DFT results

[LDA] HfZr2WI12 (space group R-3m): energy of formation = -0.75 eV per atom
[SevenNet-0 (machine-learned potential)] AlVS4 (space group Cmmm): energy of formation = -0.66 eV per atom
[r2SCAN+rVV10] ordered Sr0.5Ca0.5ZrO3 (space group Imm2) (remark: doubtful: it includes the strain energy of another functional's geometry): energy of formation = -3.68 eV per atom
[MACE-MPA-0 (machine-learned potential)] PdNi6 (space group R-3): energy of formation = 0.03 eV per atom
[rVV10] H4FeMnO4 (space group P2/m) (remark: not the ground state): energy of formation = -1.08 eV per atom
[PBE] PrMn9Bi5 (space group P63/mmc): energy of formation = 0.40 eV per atom
[PBE] LaZn5 (space group P6/mmm): energy of formation = -0.31 eV per atom [expt.: formation enthalpy -188 kJ/mol (give or take 0.039, at 298 K, by solution calorimetry in tin)]
[SevenNet-0 (machine-learned potential)] InAuO (space group P4/mmm) (remark: doubtful: it relaxed to a cell whose proportions differ from the given one's by over 8%): energy of formation = -0.07 eV per atom
[PBE] GeSi2 (space group P-3m1): energy of formation = 0.02 eV per atom
[PET-OMat-S (machine-learned potential)] ordered Ta0.5Nb0.5S1.5Se0.5 (space group P3m1) (remark: doubtful: it includes the strain energy of another functional's geometry): energy of formation = -0.97 eV per atom
[rVV10] Ba3Al2Si2 (space group Immm) (remark: doubtful: it includes the strain energy of another functional's geometry): energy of formation = -0.39 eV per atom
[PBE] TaW6 (space group I4/mmm): energy of formation = -0.06 eV per atom
[PBEsol] Ba2CrVS6 (space group P-3m1): energy of formation = -1.36 eV per atom
[PET-MAD-S 1.6 (machine-learned potential)] RbTe2Se6 (space group R-3m): energy of formation = -0.08 eV per atom
[PBE] SnIn (space group Imma) (remark: doubtful: it includes the strain energy of another functional's geometry): energy of formation = 0.05 eV per atom
[PBE] ScNiP (space group Pnma): energy of formation = -1.22 eV per atom
[MACE-MPA-0 (machine-learned potential)] AuSn2Sb2 (space group Aea2): energy of formation = -0.01 eV per atom
[MACE-MPA-0+D3(BJ) (machine-learned potential)] Ga6P3As2Sb (space group Cm): energy of formation = -0.30 eV per atom
[PBE+D3(BJ)] ordered Cd0.5Mg0.5BrI (space group Pmm2): energy of formation = -1.18 eV per atom
[PBE] Zr3Nb3CN5 (space group Cm) (remark: doubtful: it includes the strain energy of another functional's geometry): energy of formation = -1.26 eV per atom
[PBEsol] ordered Hf0.5Zr0.5VSi2 (space group Pmm2): energy of formation = -0.51 eV per atom
[rVV10] GeSb2Se2Te2 (space group R-3m): energy of formation = -0.05 eV per atom
[LDA] Cd6SSe2Te3 (space group P3m1) (remark: doubtful: it includes the strain energy of another functional's geometry): energy of formation = -0.42 eV per atom
[PBE] K2RbBiCl6 (space group Fm-3m): energy of formation = -1.56 eV per atom
[LDA] AlBNP (space group P-6m2) (remark: doubtful: it includes the strain energy of another functional's geometry): energy of formation = 1.15 eV per atom
[PBEsol] LaNi2Sn2 (space group I4/mmm): energy of formation = -0.56 eV per atom
[rev-vdW-DF2] Cd4SSeTe2 (space group Pm): energy of formation = -0.38 eV per atom
[PET-MAD-S 1.6 (machine-learned potential)] Ga2AlN2Sb (space group Imm2) (remark: doubtful: it relaxed to a cell whose proportions differ from the given one's by over 8%): energy of formation = -0.32 eV per atom
[PBE+U] LiEuRh (space group Pnma): energy of formation = -0.16 eV per atom
[rev-vdW-DF2] W2MoSnS8 (space group P-6m2): energy of formation = -0.71 eV per atom
[MACE-MPA-0 (machine-learned potential)] D0a MoNi3: energy of formation = -0.10 eV per atom
[PBEsol] Mg3Zn2S5 (space group I4/mmm): energy of formation = -1.11 eV per atom